Calculated properties

With DFT-PBEsol, we obtain for In2O3 (indium oxide) in No. 164 (remark: doubtful) a hole effective mass m_h* harmonically averaged over directions of 1.354 m_e. With DFT-PBE, we obtain for Cd3BeS3Se in P3m1 a V/N of 24.0 Å³/atom. With DFT-PBEsol, we obtain for RuIrCo in No. 156 (+1% axial strain in the [11-20] direction) a DOS near E_F (about ±0.4 eV) of 1.208 states/eV per atom, a max. atomic spin moment m_s of 1.356 Bohr magnetons, a strain energy per atom of 2.072 meV per atom and a uniaxial stress (tension positive) of 4.969 GPa. With DFT-PBE, we obtain for HfZrNb2O8 in No. 115 ((001)-plane biaxial strain: +1.5%) a strain component in the direction normal to (001) of -0.687 %. Calculations on KO (potassium peroxide) in No. 189 with MACE-MPA-0+D3(BJ) (machine-learned potential) yield a V/N of 18.1 Å³/atom. When KO (Cmce) is measured, the volume is 19.10 Å³/atom (diffraction). Calculations on In3NPAs in No. 156 with DFT (LDA) (remark: doubtful: it includes the strain energy of another functional's geometry) yield a formation energy of -0.01 eV atom⁻¹. Calculations on TaPF in No. 156 with PBE+D3(BJ) yield a V/N of 16.5 Å³/atom. With DFT-PBEsol, we obtain for ordered Cd0.5Hg0.5Te in No. 156 ((0001)-plane biaxial strain: -2%) a lattice parameter a of 4.493 angstrom, a c lattice constant of 7.637 angstrom, a density of 7.066 g/cm3, a mean distance to the closest neighbouring atom of 2.786 angstrom, a shortest Hg–neighbor distance in the first coordination shell of 2.793 angstrom and a largest Hg–ligand distance in the first coordination shell of 2.804 angstrom.